DFT results

Task: estimate the r2SCAN meta-GGA result for monoclinic LaO₃Sc (P2/m, monoclinic).
Answer: calculated min. direct gap 3.500 eV
In the lab, LaO3Sc (Pnma) shows a band gap of 6.0 eV (onset of optical conductivity).

Q: What does HSE06@PBE give for Ga5AlN6 (P31m) (+2% uniaxial strain along [11-20])?
A: The calculated min. direct gap is 3.193 eV.